PBE+SOC predicts that TaNbFe4In2 [R-3m] (+1.2% biaxial strain in the (0001) plane) (remark: doubtful) has a density of states N(E) averaged over approximately E_F ± 0.2 eV of 0.209 states/eV per atom.
PBE+D3(BJ) gives trigonal HgCdAsCl [#156] a density of states N(E) averaged over approximately E_F ± 0.2 eV of 0.161 states/eV per atom and an average v_F of 3.627 10⁵ m/s.
PBE predicts that monoclinic VTiTa₂C₄ [#10] has a density of states N(E) averaged over approximately E_F ± 0.2 eV of 0.398 states/eV per atom.
PBE predicts that orthorhombic NiCuAg₄Ge₂ [#25] (with the lattice vectors of Ag₄CuNiSn₂) has a density of states N(E) averaged over approximately E_F ± 0.2 eV of 0.364 states/eV per atom.
PBE predicts that orthorhombic Al₆Ru₃Ti [#38] (biaxially strained by -1% in the (010) plane) has a density of states N(E) averaged over approximately E_F ± 0.2 eV of 0.419 states/eV per atom.
PBEsol predicts that cubic AgLa [#221] has a density of states N(E) averaged over approximately E_F ± 0.2 eV of 1.061 states/eV per atom, an average v_F of 4.704 10⁵ m/s, a shear modulus (VRH average) of 14.07 GPa, an isotropic Young's modulus in the Voigt–Reuss–Hill (VRH) scheme of 39.07 GPa, an elastic stiffness coefficient c11 of 66.81 GPa and an elastic stiffness coefficient c12 of 54.25 GPa. Measurements on AgLa (Pm-3m) find a C11 of 60.3 GPa (270 K, elastic constant measurement) and a C12 of 43.2 GPa (270 K, elastic constant measurement).
PBE predicts that NbMn [R-3m] (+3% shear strain between [1-100] and [0001]) has a density of states N(E) averaged over approximately E_F ± 0.2 eV of 0.994 states/eV per atom, an average v_F of 4.483 10⁵ m/s, a strain energy per atom of 0.613 meV/atom and a shear stress of 0.453 GPa.
PBE+D3(BJ) predicts that rhombohedral Ag₂I₃ [#167] (at a pressure of 4 GPa) has a density of states N(E) averaged over approximately E_F ± 0.2 eV of 0.959 states/eV per atom.